First-principles data

Compound; Symmetry; System; measured; Method; Remark; Result
BaPtCu; No. 187; -; -; rSCAN; -; "DOS within ~0.2 eV of E_F 0.359 states/eV per atom; average Fermi velocity 6.505 10⁵ m/s"
KAu2SbSe4; I-42m; -; -; PET-OMat-S (machine-learned potential); -; E_form -0.28 eV per atom
PtCu2; No. 225; in the unit cell of PtAl2; -; PBEsol; -; "DOS within ~0.2 eV of E_F 0.477 states/eV per atom; average Fermi velocity 3.270 10⁵ m/s"
Pt2B; P63/mmc; +2.25% biaxial strain in the (0001) plane; -; OFR2; doubtful; energy difference ΔE with respect to the unstrained lattice 11.57 meV atom⁻¹
YAlP2; P3m1; -; -; rSCAN; -; average volume per atom 25.5 Å3/atom
RbNa2Ce3S6; No. 12; -; -; PBEsol; -; E_form -1.71 eV per atom
In7As2Sb5; R3m; -; -; PBEsol; -; "shear modulus (VRH average) 20.81 GPa; polycrystalline Young's modulus (Hill) 54.16 GPa; elastic constant C11 76.55 GPa; elastic constant C12 32.59 GPa; elastic constant C13 26.72 GPa; elastic constant C33 83.36 GPa"
magnesium orthogermanate; No. 74; pressurized to 4 GPa; Mg2GeO4 (spinel, Fd-3m) at ambient pressure: refractive index = 1.768 (at 589 nm); PBEsol; -; "lowest q = 0 optical phonon frequency ν_opt (minus sign if imaginary) 153.3 cm^-1; ⟨ε_∞⟩ 3.422; orientationally averaged refractive index in the long-wavelength limit 1.850"
SrNiSnGe2; No. 107; -; -; r²SCAN+rVV10; -; average volume per atom 20.6 Å3/atom
Ti3C2N; P-3m1; -; -; HSE12s; -; DOS within ~0.2 eV of E_F 0.166 states/eV per atom
BaRh2AsP; No. 107; -; -; SOGGA; -; E_form -0.94 eV per atom
MgLuZn; No. 189; -; -; rev-vdW-DF2; -; DOS within ~0.2 eV of E_F 0.656 states/eV per atom
In5Al2As5Sb2; R3m; -; -; PBEsol; without LO-TO splitting; top zone-centre optical mode 354 cm^-1
Al6PAs5; No. 115; -; -; r2SCAN; -; "lowest q = 0 optical phonon frequency ν_opt (minus sign if imaginary) 69.23 cm^-1; average κ_L at 300 K 56.78 W/m-K; κ_L (⊥ c, 300 K) 65.09 W/m-K; κ_l,avg (300 K, no isotope scattering) 56.78 W/m-K"
SrOs2O6; P-31m; -; -; HSE06; -; average volume per atom 14.0 Å3/atom
Sr2Ni2InSn5; No. 38; -; -; r2SCAN; -; average distance from In to the nearest atom 2.505 Å
GaAl2PAs2; No. 156; -; -; GFN1-xTB (tight binding); -; average volume per atom 22.2 Å3/atom
KNaCd2BiAs; No. 44; -; -; PBEsol; -; "aggregate shear-wave velocity V_S 1.415 km s⁻¹; elastic-constant Debye temperature T_D 154.2 K"
LaTi2Zn4; No. 139; -; -; r2SCAN; -; average volume per atom 17.8 Å3/atom
Cd3SnSe4; No. 121; -; -; r²SCAN+D3(BJ); -; E_form -0.55 eV per atom
MoAs; P-6m2; on the lattice of MoP; -; N12; without LO-TO splitting; top zone-centre optical mode 383 cm^-1
In3AlAs2Sb2; No. 156; -; -; MACE-MPA-0+D3(BJ) (machine-learned potential); -; E_form -0.10 eV per atom
cesium zirconium chloride; No. 164; uniaxial strain ∥ [1-100]: +0.5%; unstrained Cs2ZrCl6 (Fm-3m): volume = 31.50 Å³/atom (diffraction); r²SCAN+D3(BJ)+SOC; -; average volume per atom 30.4 Å3/atom
PtTlF6; No. 12; -; -; r²SCAN+rVV10; -; average volume per atom 13.2 Å3/atom